Simulation summary

CdZnSn2O6 (R3) by HSE06@PBE -> computed energy gap 2.95 eV
YOBr, sheet by LDA -> ionization potential 7.62 eV
gallium monosulfide, sheet by PBE0@PBE -> electron affinity χ 3.12 eV
SrAl2ZrO6 (P4/mmm) by r²SCAN -> hole effective mass m_h* harmonically averaged over directions 0.811 m_0
CoTi (Pm-3m), in the unit cell of CoFe by PBE -> bulk modulus 281 GPa [experiment: unstrained CoTi (Pm-3m): bulk modulus 154 GPa]
Ge3ZrSn2O9 (P-3m1) by SevenNet-l3i5 (machine-learned potential) -> mean atomic volume 14.1 Å^3/atom
In2GaAlN4 (P3m1), at 6 GPa by revPBE -> mean atomic volume 13.4 Å^3/atom
elpasolite caesium lithium yttrium chloride (Fm-3m), +1% isotropic strain within the (110) plane by PBE -> mean atomic volume 30.3 Å^3/atom [experiment: unstrained Cs2LiYCl6 (Fm-3m): volume 28.82 Å³/atom (diffraction)]
Y2NiBiO7 (Imma) by r²SCAN -> maximum spin magnetic moment on a single atom 1.070 Bohr magnetons
Li4H3O3I (P2_1/m) by PW91 (remark: doubtful) -> hole effective mass m_h* harmonically averaged over directions 1.971 m_0
Pb2FeNbO6 (Pmm2), spins alternating (100) planes by LAK -> net magnetization 0.00 μB/atom
NiAs-type platinum monobismuthide, at 4.5 GPa by rev-vdW-DF2 -> DOS near E_F (about ±0.2 eV) 0.466 states/eV per atom, mean Fermi velocity ⟨v_F⟩ 8.881 10⁵ m/s
BaPd2As2 (C2/m) by PET-OMat-S (machine-learned potential) -> E_f -0.74 eV/atom
TaNbV2O10 (Amm2) by SevenNet-l3i5+D3(BJ) (machine-learned potential) -> lowest zone-centre optic mode frequency (negative when imaginary) -38.18 1/cm
hafnium(IV) telluride, sheet by r²SCAN -> lowest zone-centre optic mode frequency (negative when imaginary) 87.62 1/cm
InBiS2 (P3m1) by HSE06@PBE -> computed energy gap 1.60 eV
zinc metaphosphate (C2/c) by PBEsol -> mean atomic volume 11.4 Å^3/atom [experiment: volume 11.31 Å³/atom (diffraction)]
LaNi2Si3 (P6/mmm) by PBEsol -> mean atomic volume 14.8 Å^3/atom
Ba2NiCdC6 (Fm-3m) by PBE -> DOS near E_F (about ±0.2 eV) 1.180 states/eV per atom, maximum spin magnetic moment on a single atom 0.000 Bohr magnetons
InGaO3 (Cm), +3% uniaxial strain along [001], other dimensions held by MACE-MPA-0 (machine-learned potential) -> strain energy per atom 7.970 meV/atom, uniaxial stress (+ tensile, − compressive) 6.505 GPa
SrPbHf2O6 (Amm2), -1.6% axial strain in the [010] direction by PBEsol -> mean atomic volume 13.6 Å^3/atom
SnSi2O6 (C2), at 3 GPa by WC -> hole effective mass m_h* harmonically averaged over directions 2.696 m_0
ordered ZnS0.5Se0.5 (P3m1) by HSE06@PBE -> computed energy gap 2.58 eV
cubic calcium zirconium trioxide (Pm-3m), relaxed from Pm-3m by PW91 (remark: doubtful: it includes the strain energy of another functional's geometry) -> E_f -3.21 eV/atom [experiment: CaZrO3 (Pnma): formation enthalpy -1776 kJ/mol (powder, 298.15 K, hydrofluoric acid solution calorimetry)]
SnSi3C2Ge2 (Cm) by LDA -> DOS near E_F (about ±0.2 eV) 0.239 states/eV per atom
ordered Ge0.25Si0.75O2 (C2), -2.4% axial strain in the [100] direction by LDA -> hole effective mass m_h* harmonically averaged over directions 2.442 m_0
Sr3V2IrO9 (C2/c) by PBE+U -> mean atomic volume 12.6 Å^3/atom
Sr2HfRuO6 (P4/mbm) by r²SCAN -> mean atomic volume 12.8 Å^3/atom
EuZnAlP2 (P2/m) by PBE (remark: doubtful) -> DOS near E_F (about ±0.4 eV) 0.501 states/eV per atom, spin polarization near the Fermi level 46.09 %
copper thiogallate (P4/mmm), uniaxially strained by +3% along [001], zero transverse strain by CHGNet 0.3.0 (machine-learned potential) (remark: without LO-TO splitting) -> top zone-centre optical mode 107 1/cm [experiment: unstrained CuGaS2 (chalcopyrite, I-42d): highest zone-centre phonon 372 cm⁻¹ (Raman spectroscopy)]
ordered CdS0.5Se0.5 (P3m1), -2.4% isotropic strain within the (0001) plane by PBE -> mean atomic volume 27.1 Å^3/atom
Mg2SSe (P3m1) by CHGNet 0.3.0+D3(BJ) (machine-learned potential) -> lowest zone-centre optic mode frequency (negative when imaginary) 22.98 1/cm